{"compound": "rock-salt NaCl", "space_group": "Fm-3m", "system": "(110) surface, 8.1 Å film", "method": "HSE06@PBE", "ionisation energy [eV]": 7.4, "experiment": "NaCl (Fm-3m): ionisation energy 8.54 eV (photoelectric threshold)"}
{"compound": "delafossite LaCuO2", "space_group": "R-3m", "system": "(11-20) surface, 9.5 Å film", "method": "PBE", "ionisation energy [eV]": 3.4}
{"compound": "BiNbO4", "space_group": "P2/c", "system": "(010) surface, 17.2 Å film", "method": "HSE06@PBE", "ionisation energy [eV]": 7.7}
{"compound": "(11-20) GeS surface", "space_group": "R3m", "system": "9.4 Å film", "method": "PBEsol", "ionisation energy [eV]": 4.7, "experiment": "GeS (orthorhombic (GeS-type, Pnma)): ionisation energy 5.7 eV (photoemission)"}
{"compound": "(100) B3Sb2As surface", "space_group": "Imm2", "system": "7.2 Å film", "method": "PBE0@PBE", "ionisation energy [eV]": 5.6}
{"compound": "SiS2", "system": "sheet", "method": "PBE", "ionisation energy [eV]": 6.6}
{"compound": "rock-salt PbTe", "space_group": "Fm-3m", "system": "(001) surface, 6.4 Å film", "method": "vdW-DF-cx", "ionisation energy [eV]": 4.5, "experiment": "PbTe (Fm-3m): ionisation energy 5 eV (photoemission threshold)"}
{"compound": "Ga2SeS", "space_group": "P3m1", "system": "sheet, 1 layer", "method": "PBE+D3", "remark": "doubtful", "ionisation energy [eV]": 6.2}
{"compound": "Sr3P4", "space_group": "Fdd2", "system": "(010) surface, 8.6 Å film", "method": "PBE", "ionisation energy [eV]": 3.2}
{"compound": "(100) monoclinic Ga2O3 surface", "system": "17.9 Å film", "method": "HSE06@PBE", "ionisation energy [eV]": 8.4}
{"compound": "Pb2TeS", "space_group": "R-3m", "system": "(11-20) surface, 8.7 Å film", "method": "PBEsol", "ionisation energy [eV]": 4.7}
{"compound": "KAlF4", "space_group": "I-4m2", "system": "(100) surface, 14.6 Å film", "method": "PBE", "ionisation energy [eV]": 8.9}